Calculated properties

[PBE+D3(BJ)] hexagonal Tl (elemental thallium) in P6_3/mmc: density of electronic states g(E) within roughly 0.2 eV on either side of the Fermi level = 0.423 states/eV per atom, polarization-averaged intraband plasma energy = 7.513 eV, in-plane Drude plasma frequency = 7.007 eV, intraband plasma energy for polarisation parallel to the c axis = 8.435 eV, ρ0λ averaged over transport directions = 11.23 10⁻¹⁶ Ω m², (ρλ)_ab = 12.91 10⁻¹⁶ Ω m²
[GLLB-SC] triclinic GeO8Si2Sn in P1: calculated Eg^dir = 5.978 eV
[GGA-PBE] rhombohedral AsGaInSb in R3m: atomic volume = 29.9 Å³ per atom
[PET-OMAD-S (machine-learned potential)] 24R-carborundum in R3m, (0001)-plane biaxial strain: +3%: E_strained − E_unstrained = 30.91 meV atom⁻¹, ⟨σ∥⟩ (tension positive) = 15.08 GPa
[DFT-LDA] monoclinic NiSi4Ti3 in Pm: density of electronic states g(E) within roughly 0.2 eV on either side of the Fermi level = 0.486 states/eV per atom
[GGA-PBEsol] half-Heusler BiDyPt: cell parameter a = 6.664 angstrom, ρ_calc = 12.71 g/cm³, average distance from each atom to its closest neighbor = 2.886 angstrom, distance from dysprosium to the closest atom in its first coordination shell = 2.886 angstrom, maximum first-shell bond length around dysprosium = 2.886 angstrom; vs measured: a = 6.644 Å (single crystal)
[DFT-LDA] orthorhombic Cl2INaO2 in Cmcm: electron band mass = 0.91 m0
[r²SCAN] orthorhombic Co3Mn3Sn2 in Amm2, (001) in-plane biaxial strain of -3%, no out-of-plane cell relaxation (remark: doubtful): E_strained − E_unstrained = 20.15 meV atom⁻¹, ⟨σ∥⟩ (tension positive) = -7.617 GPa
[PBE+D3(BJ)] trigonal S2Se2TaV in P3m1, at the lattice parameters of TaReS2Se2: average distance from each atom to its closest neighbor = 2.455 angstrom, average of the 6 shortest interatomic distances from the V site = 2.438 angstrom
[GGA-PBE] cubic Pt3Si7 in Im-3m: density of electronic states g(E) within roughly 0.4 eV on either side of the Fermi level = 0.312 states/eV per atom
[GGA-PBEsol] trigonal Mg6S4SeTe in P3, (0001)-plane biaxial strain: -1.2%: electron band mass = 0.23 m0
[GGA-PBEsol] tetragonal Ba2CuHgO4 in P4/mmm, +1% uniaxial deformation along [100] (remark: doubtful): mean lateral strain ε_lat = -0.323 %
[SevenNet-0 (machine-learned potential)] C15 Fe2Zr: G_Hill = 53.84 GPa, isotropic Young's modulus in the Voigt–Reuss–Hill (VRH) scheme = 143.9 GPa, single-crystal elastic constant C11 = 210.3 GPa, single-crystal elastic constant C12 = 115.4 GPa, single-crystal elastic constant C44 = 58.57 GPa, Hill-averaged Poisson ratio = 0.337; vs measured: shear modulus = 73.9 GPa (polycrystal, sound velocities), Young's modulus = 186 GPa (polycrystal, sound velocities), Poisson's ratio = 0.26 (polycrystal, derived from the sound-velocity E and G of Okada et al.)
[PET-OMat-S (machine-learned potential)] M′-neodymium orthotantalate, (010)-plane biaxial strain: -1%: E_strained − E_unstrained = 2.532 meV atom⁻¹, ⟨σ∥⟩ (tension positive) = -3.043 GPa
[r²SCAN] tetragonal TlGaTe2 (thallium gallium ditelluride) in P4/mmm (remark: doubtful: it includes the strain energy of another functional's geometry): E_f = 0.00 eV/atom
[GGA-PBEsol] tetragonal CuNi3Zn4 in I4/mmm, (001)-plane biaxial strain: +1.6%: atomic volume = 11.8 Å³ per atom